Computed values

formula; space group; case; functional; result; measured
Li2ZnS2; Fdd2; -; DFT (r2SCAN); "density ρ 2.71 g/cc; decomposition energy (negative if stable) 47 meV atom⁻¹; cohesive energy 3.36 eV/atom"; -
double perovskite Sr2CaTeO6; -; -; a hybrid's calculation of manganese's light (HSE06 ΔSCF on r2SCAN+U's structure, scaled to measurement); Mn²⁺ emission energy 2.25 eV; -
Nb2SnB; P63/mmc; interstitial H; DFT (r2SCAN); "binding energy (BE) of one additional H atom -0.40 eV; relaxation volume of one H interstitial 3.1 Å^3; Δμ_tot of the cell upon incorporation of a single H atom 0.00 μ_B"; -
SiO2; C2/m; -; r2SCAN+rVV10; atomic volume 17.5 A^3/atom; SiO2 (P3121): volume = 12.58 Å³/atom (diffraction)
TiO2; Pmmn; -; rev-vdW-DF2; "density ρ 3.89 g/cc; decomposition energy (negative if stable) 55 meV atom⁻¹"; TiO2 (phase not stated): density = 4.25 g/cm³ (theoretical density)
SnS, doped with 10^19.1 cm⁻³ Ag, grown at 400 °C with anion share 1; -; -; r2SCAN; "log10 of the free hole concentration p in cm⁻³ 19.81; acceptor energy level 0.00139 eV; log₁₀(compensating charge density/cm⁻³) 13.62; chemical-potential supersaturation -0.0405 eV"; -
AlAs alloyed with 20% GaAs, co-doped with 10^19 cm⁻³ Cd and 10^18.7 cm⁻³ Te and grown at 900 °C with an anion share of 0.85; -; -; r2SCAN; "log10 of the free hole concentration p in cm⁻³ 17.89; common logarithm of the solubility per cubic centimeter 19.30; chemical-potential supersaturation -0.0238 eV"; -
Si: silicon with 2 N, 1 Si and 1 H added, in charge state +1, structure b41b3f; -; -; DFT (r2SCAN); total energy change from the initial state -1.35 eV; -